DFT results

Measurements on HAlO2 (Pmn21) find a = 2.832, b = 4.224, c = 4.713 Å (diffraction, on the paper's own axes) and a density of 3.533 g/cm³ (δ). At the DFT (PBE) level, HAlO<sub>2</sub> [Pmn2<sub>1</sub>, No. 31] shows a unit-cell parameter a of 2.862 Å, a b lattice parameter of 4.256 Å, a c-axis length of 4.765 Å, a volumetric mass density of 3.432 g/cm³ and a ⟨d<sub>NN</sub>⟩ of 1.369 Å.
At the PBE+U level, NaMn<sub>8</sub>O<sub>13</sub> [R-3, No. 148] shows a unit-cell parameter a of 7.821 Å and a c-axis length of 14.27 Å.